Experimentally, Ge2SSe (alloy, Pnma) has an ionisation energy of 5.6 eV (XPS). Calculations on a two-dimensional structure of Ge2SSe in Pmc21, no. 26 (2 monolayers) with rev-vdW-DF2 (remark: doubtful) yield a valence band maximum below the vacuum level of 4.77 eV.
Calculations on a two-dimensional structure of SnGeSeTe in Pmc21, no. 26 (layer number N = 1) with rev-vdW-DF2 (remark: doubtful) yield a valence band maximum below the vacuum level of 4.36 eV.
With HSE06@PBE, we obtain for ferroelectric NbLiO3(11-20) in R3c, no. 161 (10.4 Å slab) a valence band maximum below the vacuum level of 7.88 eV.
With r2SCAN+D3(BJ), we obtain for a two-dimensional structure of MoW3S7Te in Cm, no. 8 (layer number N = 1) (remark: doubtful) a valence band maximum below the vacuum level of 5.45 eV.
Calculations on the (111) surface of SnF2 in Fm-3m (6.7 Å film) with LAK yield a valence band maximum below the vacuum level of 5.65 eV.
When SiO2 (amorphous) is measured, the ionisation energy is 9.4 eV. Calculations on SiO2(010) in Pna21, no. 33 (10.7 Å slab) with PBE yield a valence band maximum below the vacuum level of 8.09 eV.
With HSE06@PBE, we obtain for the (110) surface of LaOF in F-43m (8.2 Å film) a valence band maximum below the vacuum level of 6.08 eV.
Calculations on the (100) face of gallium aluminum phosphide GaAl4P5 in I-4, no. 82 (8.7 Å slab) with PBE yield a valence band maximum below the vacuum level of 5.56 eV.
With PBEsol, we obtain for the (100) face of potassium carbide KC in Immm, no. 71 (7.0 Å slab) a valence band maximum below the vacuum level of 3.86 eV.
Calculations on the (11-20) surface of CdHgSSe in P3m1 (6.4 Å film) with LDA yield a valence band maximum below the vacuum level of 6.06 eV.
With PBE, we obtain for PtSeTe(11-20) in P3m1, no. 156 (3.9 Å slab) a valence band maximum below the vacuum level of 4.70 eV.
Calculations on a two-dimensional structure of gallium sulfide GaS with HSE06@PBE yield a valence band maximum below the vacuum level of 6.75 eV.
As measured, PbS (Fm-3m) has an ionisation energy of 5 eV (photoemission threshold). Calculations on rock salt PbS(001) (14.7 Å slab) with HSEsol yield a valence band maximum below the vacuum level of 4.65 eV.
With HSE06@PBE, we obtain for the (11-20) surface of InAl2P2As in P3m1 (4.0 Å film) a valence band maximum below the vacuum level of 6.14 eV.
With LAK, we obtain for the (010) surface of InGaAl2Sb4 in Cm (4.4 Å film) a valence band maximum below the vacuum level of 5.07 eV.
Calculations on ferroelectric TaLiO3(11-20) in R3c, no. 161 (10.3 Å slab) with PW91 yield a valence band maximum below the vacuum level of 6.88 eV.